MgCl2·2H2O (C2/m): theory against experiment

Formation energy. Calculations give -1.504 eV/atom with r2SCAN+D3(BJ), -1.47 eV/atom with r2SCAN, -1.512 eV/atom with r2SCAN+rVV10, -1.504 eV/atom with r2SCAN+D3, -1.422 eV/atom with PBEsol and -1.421 eV/atom with rev-vdW-DF2. Measurements give -305.86 kcal/mol for MgCl2(H2O)2, or -1.4737 eV/atom (formation enthalpy, 298 K).

Volume. Calculations give 13.43 Å³/atom with AM05, 12.39 Å³/atom with PBEsol, 12.19 Å³/atom with r2SCAN+D3(BJ), 12.03 Å³/atom with OFR2, 12.19 Å³/atom with r2SCAN+D3, 12.15 Å³/atom with r2SCAN+rVV10, 13.56 Å³/atom with PBE, 12.53 Å³/atom with rev-vdW-DF2, 12.6 Å³/atom with r2SCAN and 12.51 Å³/atom with rSCAN. Experiment gives 12.65 Å³/atom (298 K, diffraction).